shortite C<sub>3</sub>Ca<sub>2</sub>Na<sub>2</sub>O<sub>9</sub> by r2SCAN+rVV10 => formation enthalpy -2.3 eV per atom
Ca4AsCl5 (C2/m) by r2SCANh => formation enthalpy -2.4 eV per atom
orthorhombic intermetallic YBeBi (Cmcm) by r2SCAN+rVV10 => formation enthalpy -0.3 eV per atom
orthorhombic intermetallic Ba<sub>3</sub>Ag<sub>4</sub>Au<sub>4</sub> (Immm) by DFT (r2SCAN) => formation enthalpy -0.5 eV per atom
cubic intermetallic ScRu<sub>4</sub>Ga<sub>3</sub> (Im-3m) by DFT (r2SCAN) => formation enthalpy -0.4 eV per atom
MgBe2Te3 (Cc) by hybrid DFT (HSE06) => formation enthalpy -0.6 eV per atom
rutile rhodium dioxide, spin polarization neglected by DFT (r2SCAN) => formation enthalpy -1.0 eV per atom; vs experiment: RhO2 (P42/mnm): formation enthalpy -245 kJ/mol (extrapolated from measurements at 850 to 1,050 K, at 298 K, from a solid-state electrochemical cell's emf)
paralaurionite (lead hydroxide chloride) by rev-vdW-DF2 => formation enthalpy -1.2 eV per atom; vs experiment: Pb(OH)Cl (laurionite, Pnma): formation enthalpy -110.1 kcal/mol